{"formula": "Hf3S", "sg": "R-3c", "xc": "PET-OMat-S (machine-learned potential)", "remark": "without LO-TO splitting", "top zone-centre optical mode [cm^-1]": 415}
{"formula": "ordered Sc₀.₇₅Al₀.₂₅N", "sg": "C2/m", "xc": "PBEsol", "remark": "without LO-TO splitting", "top zone-centre optical mode [cm^-1]": 666}
{"formula": "NbWMo3", "sg": "Cmcm", "xc": "LDA", "N(E) within ~0.4 eV of E_F [states/eV per atom]": 0.497}
{"formula": "Zn₂Ni₆N", "sg": "Fm-3m", "xc": "r2SCAN-L", "heat of formation [eV atom⁻¹]": -0.19}
{"formula": "HgLiBr₃", "sg": "C2/m", "xc": "rVV10", "lowest Γ-point phonon frequency excluding acoustic modes (imaginary reported as negative) [cm^-1]": 14.37}
{"formula": "Ga₃Pd₂", "sg": "P-3m1", "xc": "HSE03", "calculated electronic band gap [eV]": 0.00}
{"formula": "ordered Sn₀.₂₅Si₀.₇₅", "sg": "Pmmn", "case": "-4.5% uniaxial deformation along [010]", "xc": "WC", "volume [Å³/atom]": 23.0}
{"formula": "Rb2SiH6", "sg": "Fm-3m", "case": "on the lattice of Cs2SiH6", "observed": "unstrained Rb2SiH6 (Fm-3m): highest zone-centre phonon 1742 cm⁻¹ (powder, Raman)", "xc": "PBEsol", "remark": "without LO-TO splitting", "top zone-centre optical mode [cm^-1]": 1719}
{"formula": "TlHg₂AgSe₂S₂", "sg": "Cm", "xc": "r2SCAN+SOC", "volume [Å³/atom]": 27.3}
{"formula": "HAlO₂", "sg": "R3m", "observed": "HAlO2 (Pnma): volume 7.37 Å³/atom (diffraction)", "xc": "HSE06", "volume [Å³/atom]": 7.9}
{"formula": "Pt₂Ta", "sg": "I4/mmm", "xc": "MS2", "remark": "doubtful: it includes the strain energy of another functional's geometry", "heat of formation [eV atom⁻¹]": -0.73}
{"formula": "zinc orthovanadate (Zn₃V₂O₈)", "sg": "Cmce", "xc": "MACE-MPA-0 (machine-learned potential)", "volume [Å³/atom]": 11.8}